formula	space group	system	experiment	functional	remark	result
orthorhombic MgP2	Pna21	-	-	HLE17	-	hole mass (harmonic mean over directions) 1.072 m_e
rhombohedral ScGeSbS4	R3m	-	-	HSE	-	calculated smallest direct gap 0.896 eV; hole mass (harmonic mean over directions) 0.601 m_e
Li3LuAs2	P-3m1	-	-	r²SCAN	-	volume 17 Å³ per atom
MgGa2SeS2Te	P1	-	-	PET-OMat-S (machine-learned potential)	-	volume 26 Å³ per atom
Ca2Rh3Ni	R-3m	+2% uniaxial strain along [1-100], other dimensions held	-	r2SCAN+rVV10	-	density of states within about 0.2 eV of the Fermi level 0.820 states/eV per atom; energy relative to the unstrained cell 4.368 meV/atom; uniaxial stress, positive in tension 4.104 GPa
Au7Zn	Fm-3m	-	-	r²SCAN	-	electron-phonon coupling constant λ 0.613; electrons' mean free path at 300 K 7.944 nm
cubic In7Au4Sb	P-43m	-	-	GGA-PBEsol	-	shear modulus (Hill average) 18.13 GPa; Young's modulus (Hill average) 50.12 GPa; elastic constant C11 92.94 GPa; elastic constant C12 60.13 GPa; elastic constant C44 19.38 GPa; Poisson's ratio (Hill average) 0.382
tetragonal ZnAgMg2Ba	I4mm	-	-	optPBE-vdW	-	lowest optical phonon at the zone centre (negative if imaginary) 80.13 cm⁻¹
WRh	Pmma	-	-	optB86b-vdW	-	volume 15 Å³ per atom
trigonal GeSi6C	P3m1	biaxial ε_∥ = +1.5%, (0001) plane	-	HSE	-	volume 18 Å³ per atom
TaNbW2	P2/m	-	-	GGA-PBEsol	-	formation energy -0.1 eV per atom
trigonal Ga2InScN4	P3m1	at a pressure of 1.5 GPa	-	GGA-PBEsol	without LO-TO splitting	highest zone-center phonon 685 cm⁻¹
tetragonal bismuth oxytelluride (Bi2O2Te)	I4/mmm	biaxial ε_∥ = +0.8%, (001) plane	-	DFT-LDA	-	density of states within about 0.2 eV of the Fermi level 0.068 states/eV per atom
monoclinic Bi2Mg2O7	C2/m	-	-	GGA-PBEsol	-	lowest optical phonon at the zone centre (negative if imaginary) -122.9 cm⁻¹
tetragonal SrCsH2F	P4/mmm	(001)-plane biaxial strain: +3%, cell clamped out of plane	-	GGA-PBEsol	without LO-TO splitting	highest zone-center phonon 924 cm⁻¹
HgSbO2I	P21/m	-	-	GGA-PBEsol	-	hole mass (harmonic mean over directions) 1.089 m_e; shear modulus (Hill average) 14.32 GPa; Young's modulus (Hill average) 35.77 GPa; Poisson's ratio (Hill average) 0.249; longitudinal speed of sound in a polycrystal 2.470 km/s
tetragonal Ti2VHfN4	I4/mmm	-	-	N12	not the ground state; doubtful	density of states within about 0.2 eV of the Fermi level 0.596 states/eV per atom
monoclinic InB3N4	Cm	biaxial ε_∥ = -1%, (001) plane	-	HSE	-	calculated band gap 1.7 eV
rock-salt gallium telluride	-	-	GaTe (monoclinic, C2/m): highest zone-centre phonon 283.8 cm⁻¹ (angle-resolved polarized Raman)	r²SCAN	without LO-TO splitting	highest zone-center phonon 68 cm⁻¹
MgGa2SiP4	I-42m	on the lattice of MgGa2SiAs4	-	MGGAC	-	calculated band gap 2.2 eV
tetragonal AlMg2Ca3	P4/mmm	-	-	HSE	doubtful: it includes the strain energy of another functional's geometry	formation energy -0.1 eV per atom
Hf3TaCN3	Pm-3m	-	-	GGA-PBEsol	without LO-TO splitting	highest zone-center phonon 602 cm⁻¹
tetragonal HfTiO4	I41/a	-	HfTiO4 (orthorhombic, Pbcn): optical gap 3.42 eV (nanostructure, nanocrystalline sputtered film, allowed indirect transition, optical transmission)	HSE	-	calculated band gap 5.0 eV
AuAg2In	I4/mmm	-	-	r²SCAN	-	phonon-limited resistivity at 300 K 6 μΩ cm
tetragonal TiAg4S4	I-42m	-	-	GGA-PBEsol	-	volume 21 Å³ per atom
tetragonal Sn3S2Se	P4/mmm	-	-	r2SCAN-L	-	calculated band gap 0.0 eV
rhombohedral pentacopper silicide (Cu5Si)	R32	constrained to the Cu5Ge lattice	-	HSE	-	lowest optical phonon at the zone centre (negative if imaginary) 84.84 cm⁻¹
trigonal YCdKF6	P312	-	-	optB88-vdW	-	calculated smallest direct gap 5.076 eV
orthorhombic GaNiFeMn	Imm2	-	-	HSE	-	density of states within about 0.4 eV of the Fermi level 0.349 states/eV per atom; spin polarisation near the Fermi level -23.58 %; largest spin moment on one atom 4.007 μB
Po3Se2S4	P1	-	-	PET-MAD-S 1.6+D3(BJ) (machine-learned potential)	-	shear modulus (Hill average) 12.15 GPa; Young's modulus (Hill average) 31.43 GPa; highest zone-centre vibration of the computed cell 426.6 cm⁻¹; energy of mixing from PoSe2 and PoS2 in the C2/m structure 7.450 meV/atom; Poisson's ratio (Hill average) 0.293; longitudinal speed of sound in a polycrystal 2.615 km/s
rhombohedral InTl2CsCl6	R3	-	-	HSE	-	lowest optical phonon at the zone centre (negative if imaginary) 28.02 cm⁻¹
tetragonal MgLi2GeTe4	I-4	biaxial ε_∥ = +2%, (001) plane	-	GGA-PBEsol	-	energy relative to the unstrained cell 1.502 meV/atom; mean in-plane stress, positive in tension 0.379 GPa